{"compound": "Mn1 Pt3 Se7", "space_group": "P-3, trigonal", "method": "r2SCAN+rVV10", "largest atomic moment [μB]": 4.24, "magnetisation [T]": 0.00, "lead of parallel spins over the best other order [meV per magnetic atom]": -100}
{"compound": "Ir3 La3 O11", "space_group": "Pn-3, cubic", "method": "r²SCAN", "remark": "the magnetic order is undecided", "largest atomic moment [μB]": 0.49, "magnetisation [T]": 0.00, "size of the spin polarisation at Fermi level [%]": 0.00, "lead of parallel spins over the best other order [meV per magnetic atom]": -25}
{"compound": "Co2 Fe1 Si6", "space_group": "P-3m1, trigonal", "method": "r²SCAN", "largest atomic moment [μB]": 0.66, "magnetisation [T]": 0.00, "size of the spin polarisation at Fermi level [%]": 0.00, "lead of parallel spins over the best other order [meV per magnetic atom]": -5}
{"compound": "Co14Al", "space_group": "P42/mnm", "method": "r²SCAN", "largest atomic moment [μB]": 2.05, "magnetisation [T]": 1.77, "size of the spin polarisation at Fermi level [%]": 68, "lead of parallel spins over the best other order [meV per magnetic atom]": 180}
{"compound": "Fe1 Ni2", "space_group": "Pmma, orthorhombic", "experiment": "Fe1 Ni2 (alloy, Fm-3m): saturation moment per atom = 1.444 μB (2 K, SQUID)", "method": "r²SCAN", "largest atomic moment [μB]": 3.17, "magnetisation [T]": 1.56, "size of the spin polarisation at Fermi level [%]": 49, "lead of parallel spins over the best other order [meV per magnetic atom]": 42}
{"compound": "Co5Ga2As2", "space_group": "R-3m", "method": "r²SCAN", "largest atomic moment [μB]": 2.26, "magnetisation [T]": 0.65, "size of the spin polarisation at Fermi level [%]": 63, "lead of parallel spins over the best other order [meV per magnetic atom]": 5}
{"compound": "Ca1 Mn1 Ni1 O4", "space_group": "Pmc2₁, orthorhombic", "method": "r2SCAN+U", "largest atomic moment [μB]": 2.68, "magnetisation [T]": 0.00, "lead of parallel spins over the best other order [meV per magnetic atom]": -18}
{"compound": "C1 Ge11 Mn12 O36", "space_group": "P1, triclinic", "method": "HSE", "remark": "the magnetic order is undecided", "largest atomic moment [μB]": 4.25, "magnetisation [T]": 0.00, "lead of parallel spins over the best other order [meV per magnetic atom]": -20.6}
{"compound": "Al4 Cr2 Mn3 O12", "space_group": "I4₁/amd, tetragonal", "method": "r²SCAN", "largest atomic moment [μB]": 3.95, "magnetisation [T]": 0.00, "lead of parallel spins over the best other order [meV per magnetic atom]": -45}
{"compound": "In1 V1 W8", "space_group": "R3m, rhombohedral", "method": "r²SCAN", "remark": "the magnetic order is undecided", "largest atomic moment [μB]": 0.91, "magnetisation [T]": 0.00, "size of the spin polarisation at Fermi level [%]": 0.00, "lead of parallel spins over the best other order [meV per magnetic atom]": -3}
{"compound": "Co3 Mo4", "space_group": "P6/mmm, hexagonal", "method": "r²SCAN", "largest atomic moment [μB]": 1.67, "magnetisation [T]": 0.60, "size of the spin polarisation at Fermi level [%]": 2, "lead of parallel spins over the best other order [meV per magnetic atom]": 7}
{"compound": "Mn2MoN3", "space_group": "P63/mmc", "method": "r²SCAN", "largest atomic moment [μB]": 3.43, "magnetisation [T]": 0.00, "size of the spin polarisation at Fermi level [%]": 0.00, "lead of parallel spins over the best other order [meV per magnetic atom]": -199}